r2SCAN+D4 predicts that F₂Rb [I4/mmm, no. 139] (uniaxial [100] strain of +1%) has an atomic volume of 19 A^3/atom. PET-OMat-S (machine-learned potential) gives β-zinc molybdate an atomic volume of 11 A^3/atom. Measurements on ZnMoO4 (P-1) find a volume of 14.27 Å³/atom (diffraction). r²SCAN gives BaBi₂O₂Se₃Sr [Cm, no. 8] an atomic volume of 26 A^3/atom. HSE06+D3 predicts that AsAt₃ [R-3, no. 148] (under 1.5 GPa) has an atomic volume of 37 A^3/atom. PET-MAD-S 1.6 (machine-learned potential) gives AgGaPH [P3m1] an atomic volume of 16 A^3/atom. N12 predicts that Cd2HgS3 [Cmc21] has an atomic volume of 25 A^3/atom. BLYP gives As₂AuCuSr₂ [P-6m2, no. 187] an atomic volume of 26 A^3/atom. HSE06+D3(BJ) predicts that S₄Si₃SnTe₄ [P1, no. 1] has an atomic volume of 28 A^3/atom.